We ran SevenNet-l3i5 (machine-learned potential) on FeNi$_2$MgN (P4/mmm) and found that its min. optical phonon freq. at Γ (imag. as negative) is -189.7 cm⁻¹.
When HfZnNi (I4mm) is calculated with DFT-PBEsol, the Debye temperature from elastic constants is 252.5 K.
We ran DFT-PBEsol on CdPd$_2$Cu (Fm$\bar{3}$m) and found that its volume per atom is 14.8 Å^3/atom.
When Al$_3$InAsSb$_3$ (Cm) is calculated with DFT-PBEsol, the formation enthalpy is -0.16 eV per atom.
When RbAg$_2$RhF$_6$ (R$\bar{3}$) (-0.8% biaxial strain in the (11-20) plane) is calculated with r2SCAN+D3(BJ)-ATM+SOC, the strain-induced change in total energy is 0.263 meV atom⁻¹ and the mean biaxial stress (tension positive) is -0.313 GPa.
We ran WC on SrCaZrPbO6 (No. 146) and found that its volume per atom is 14.2 Å^3/atom.
When TiV$_2$Sb (P4$_2$/mmc) is calculated with SevenNet-0 (machine-learned potential), the formation enthalpy is -0.23 eV per atom.
We ran r2SCAN+rVV10 on Ni$_2$CuAl (I4/mmm) and found that its volume per atom is 11.2 Å^3/atom.
When Ta$_2$ZrMoP$_4$ (Pmm2) is calculated with MACE-MPA-0 (machine-learned potential) (remark: without LO-TO splitting), the maximum zone-center phonon frequency (no LO-TO splitting) is 268 cm⁻¹.
We ran DFT-HSE06 on CsRb2KH4 (P4/mmm) (-4.5% biaxial strain in the (001) plane) and found that its calculated minimum direct band gap is 3.144 eV, its strain-induced change in total energy is 11.81 meV atom⁻¹ and its mean biaxial stress (tension positive) is -1.678 GPa.
When Mg$_2$Zn$_3$S$_4$Te (R3m) is calculated with DFT-r2SCAN (remark: doubtful), the κ$_L$ along the c axis at room temperature is 3.458 W/m-K.
We ran OFR2 on GaAs and found that its volume per atom is 22.5 Å^3/atom. Experimentally, it has a volume of 22.59 Å³/atom (diffraction).